Simulation summary

LDA predicts that NiPtFe [#107] (+2.4% biaxial strain in the (110) plane) has a volume of 12 Å3/atom. r2SCAN+SOC gives Cu2IrHg [P4/mmm] a volume of 14 Å3/atom. optB88-vdW gives NbHfSe2Te2 [#164] a volume of 26 Å3/atom. SOGGA gives B-type Y2O3 a volume of 13 Å3/atom. Experimentally, Y2O3 (Ia-3) has a volume of 14.87 Å³/atom (diffraction).